First-principles data

AgBiF4 (I4_1md, tetragonal), (100) facet, film thickness 11.5 Å
functional: HISS+SOC
calculated E_g (direct): 4.006 eV

In4GaN5 (Imm2, orthorhombic)
functional: r2SCAN meta-GGA
remark: doubtful: the gap is so narrow that the bands may be crossed or inverted
calculated E_g (direct): 0.118 eV
measured: Ga0.2In0.8N (alloy, P63mc): band gap = 0.98 eV (film, 10 K, photoluminescence)

GaAlPSb (Cm, monoclinic), (010) facet, film thickness 8.2 Å
functional: HSE06 hybrid DFT
calculated E_g (direct): 1.795 eV

half-Heusler NaCdAs, (110) facet, film thickness 9.2 Å
functional: HISS
calculated E_g (direct): 1.047 eV

BeZnSn2As4 (I-42m)
functional: HSEsol
calculated E_g (direct): 0.862 eV

In3Al2Sb5 (Imm2), (100) surface, 9.0 Å film
functional: HSE06 hybrid DFT
calculated E_g (direct): 1.313 eV

Na2CrO4 (I-42m), (100) surface, 8.3 Å film
functional: HSE12s
calculated E_g (direct): 4.533 eV

Ag2GeSSe2 (Cmc21), (100) surface, 6.1 Å film
functional: HSE06 hybrid DFT
calculated E_g (direct): 2.223 eV

Hf2ZrTiSe8 (P2, monoclinic), ultrathin sheet, 2 monolayers
functional: DFT-LDA
calculated E_g (direct): 0.160 eV

K2NiF4-type dicalcium silicate (I4/mmm, tetragonal), (100) facet, film thickness 8.9 Å
functional: HSE06 hybrid DFT
calculated E_g (direct): 4.361 eV

Si2GeN4 (P2_1/m, monoclinic)
functional: HSE06 hybrid DFT
calculated E_g (direct): 5.467 eV

Mg3Sn5O8 (Cmm2), sheet, 1 layer
functional: HSE06+D3
calculated E_g (direct): 2.884 eV

In2Ga2STe5 (Cm, monoclinic), (010) facet, film thickness 4.2 Å
functional: HSE06 hybrid DFT
calculated E_g (direct): 2.053 eV

TlCdSbBr6 (P312)
functional: HISS
calculated E_g (direct): 3.674 eV
reciprocal of the direction-averaged inverse hole effective mass: 1.434 m_e

Hf2ZrSe6 (C2/m), sheet, 2 layers
functional: HSE06@PBE
calculated E_g (direct): 1.488 eV

Pb2SSe (P4/nmm, tetragonal), (001) facet, film thickness 12.3 Å
functional: r2SCAN+SOC
calculated E_g (direct): 0.918 eV
measured: bulk PbS0.5Se0.5 (alloy, Fm-3m): band gap = 0.33 eV (300 K)

LaPbO2Cl (P2_1/m, monoclinic)
functional: WC
calculated E_g (direct): 3.355 eV

SrScCuTe3 (P2_1/m, monoclinic)
functional: HSEsol
calculated E_g (direct): 0.910 eV
reciprocal of the direction-averaged inverse hole effective mass: 0.386 m_e

Cs2PdBi2 (Cmcm), (010) surface, 7.6 Å film
functional: HSE12
calculated E_g (direct): 1.428 eV

Mg2CdZnO4 (Cm, monoclinic)
functional: HSE06 hybrid DFT
calculated E_g (direct): 2.769 eV

BaHOBr (Pnma, orthorhombic), (010) facet, film thickness 6.5 Å
functional: HSE06 hybrid DFT
calculated E_g (direct): 5.241 eV

Na2PtS2 (Immm, orthorhombic), (010) facet, film thickness 13.2 Å
functional: HSE06 hybrid DFT
calculated E_g (direct): 2.160 eV

MgTi3O6, (11-20) film, about 8 Å thick (on the ordered crystal's own axes), with C for the outermost O
functional: HSE06 hybrid DFT
calculated E_g (direct): 1.085 eV

CdHgTe2, thin (001)-oriented layer, thickness ≈ 12 Å, indices referred to the ordered cell, S substituted for the outermost Te
functional: HSE06 hybrid DFT
calculated E_g (direct): 1.205 eV